Computed values

1. Fe₃MnAs₄ [Pm]: r²SCAN volume 14.7 Å³ per atom
2. TlTmHfSe4 [P-1]: r2SCAN+rVV10 volume 29.6 Å³ per atom
3. La₃Ba₅Sb₆ [Pc]: r2SCAN+rVV10 volume 37.3 Å³ per atom
4. YBiW2N6 [R3]: HSE volume 12.5 Å³ per atom
5. TiWN3 [Cmcm]: GGA-PBEsol volume 10.0 Å³ per atom
6. V₂IrGaO₈ [C2/m]: r2SCAN+U volume 11.8 Å³ per atom
7. IrTaSi [F4̄3m]: r2SCANh volume 17.2 Å³ per atom [experiment: IrTaSi (Pnma): volume 14.64 Å³/atom (diffraction)]
8. Cu₂BaTe₂ [I4/mmm]: r²SCAN volume 25.9 Å³ per atom
9. CdZn4O5 [Pna21]: HSE volume 12.7 Å³ per atom
10. Al₂PbSi₂O₈ [P3̄]: r²SCAN volume 13.8 Å³ per atom
11. BaNiP2O7 [P-1]: r2SCAN+U volume 13.0 Å³ per atom
12. Sn₂Ir₂LiGe₂ [R3̄m]: r²SCAN volume 17.5 Å³ per atom
13. KCa2Y2ZrSb2Te2Br [P4/nmm]: LDA volume 28.1 Å³ per atom
14. Ge₂Se₃S [P4₂/nmc]: r2SCAN+rVV10 volume 25.2 Å³ per atom
15. V₇SiO₂₀ [P1]: r2SCANh volume 13.7 Å³ per atom
16. Li4Ta7PoO22 [R3]: r2SCANh volume 12.2 Å³ per atom